Computed values

According to WC, Y2TiN3 in #65 (remark: doubtful: it includes the strain energy of another functional's geometry) has a formation energy per atom of -1.9 eV per atom.

At the LAK level, Hf3Fe in #123 (remark: doubtful: it includes the strain energy of another functional's geometry) shows a formation energy per atom of 0.1 eV per atom.

At the r2SCAN level, K3Ag2AuAs2 in P21/m shows a formation energy per atom of -0.5 eV per atom.

At the r2SCAN level, Sr3MoO6 in P21/c shows a formation energy per atom of -2.9 eV per atom.

According to PBEsol, CdTiO3 in #140 has a formation energy per atom of -2.3 eV per atom. Experiment gives CdTiO3 (R-3) a formation enthalpy of -1231 kJ/mol, or -2.551 eV/atom (298 K, Barin's thermochemical tables).

According to PBEsol, Ca3LaSe4 in Cmmm has a formation energy per atom of -2.0 eV per atom.

According to r2SCAN, InAgTeSe in P2/m has a formation energy per atom of -0.3 eV per atom.

According to LDA, MgAgGaSe3 in #8 (remark: doubtful: it includes the strain energy of another functional's geometry) has a formation energy per atom of -0.6 eV per atom.

According to r2SCAN+rVV10, Nb2Sn2S7Se in #156 (remark: doubtful: it includes the strain energy of another functional's geometry) has a formation energy per atom of -0.7 eV per atom.

At the AM05 level, In2AsPS6 in #47 (remark: doubtful: it includes the strain energy of another functional's geometry) shows a formation energy per atom of -0.1 eV per atom.

According to LDA, Cs5AuAsP in #166 (ordered R-3m structure with 0% unlike-atom pairs) (remark: doubtful: it includes the strain energy of another functional's geometry) has a formation energy per atom of -0.5 eV per atom.

According to AM05, InGaAl2Sb4 in #160 has a formation energy per atom of -0.1 eV per atom.

According to LAK, AgCuS2 in P21/c (remark: doubtful: it includes the strain energy of another functional's geometry) has a formation energy per atom of -0.2 eV per atom.

According to PBEsol, Pb2HfO4 in #139 has a formation energy per atom of -2.1 eV per atom.

According to vdW-DF-cx, MgIrAgIn in #111 (remark: doubtful: it includes the strain energy of another functional's geometry) has a formation energy per atom of -0.2 eV per atom.

At the MS-B86bl level, Mg2Pt9Ru in #123 shows a formation energy per atom of -0.4 eV per atom.

According to r2SCAN+D3(BJ), LiAuH2 in #166 (remark: doubtful: it includes the strain energy of another functional's geometry) has a formation energy per atom of -0.3 eV per atom.

At the HSE06 level, ordered SrMg0.5Cd1.5 in #8 shows a formation energy per atom of -0.3 eV per atom.

According to PBEsol, SbIn3O6 in P21/m (remark: doubtful: it relaxed to a cell whose proportions differ from the given one's by over 8%) has a formation energy per atom of -1.5 eV per atom.

According to WC, Mg2TaN3 in Cmce (remark: doubtful: it includes the strain energy of another functional's geometry) has a formation energy per atom of -1.1 eV per atom.

According to LDA, Al3B3N4P2 in P3m1 (remark: doubtful: it includes the strain energy of another functional's geometry) has a formation energy per atom of -0.8 eV per atom.

According to HSE06, CdHgZn3S5 in #160 (remark: doubtful: it includes the strain energy of another functional's geometry) has a formation energy per atom of -0.7 eV per atom.

At the r2SCAN level, MnS6F2 in C2/m (spins ferromagnetic) (remark: doubtful: it includes the strain energy of another functional's geometry) shows a formation energy per atom of -0.8 eV per atom.

According to PBEsol, AuScO2 in R-3m has a formation energy per atom of -2.3 eV per atom.

According to r2SCAN+rVV10, In3BN3Sb in #156 has a formation energy per atom of 0.1 eV per atom.

According to AM05, TaNiGa2 in P4/mmm has a formation energy per atom of -0.3 eV per atom.

At the PBEsol level, KHgCl3 in #221 shows a formation energy per atom of -1.2 eV per atom. Measurements on KHgCl3 (phase not stated) find a formation enthalpy of -671.1 kJ/mol.

At the r2SCAN level, Nb2TaVSn4Sb4 in I4mm shows a formation energy per atom of 0.0 eV per atom.

According to r2SCAN, SrCu6As2 in P4/mmm has a formation energy per atom of -0.3 eV per atom.

According to r2SCAN, LiGeBiTe3 in P3m1 has a formation energy per atom of -0.4 eV per atom.

At the RPA@r2SCAN level, Ti3MoCo2 in P-3m1 shows a formation energy per atom of -0.3 eV per atom.

At the HSE06 level, Sc2GeSe4 in #2 shows a formation energy per atom of -1.4 eV per atom.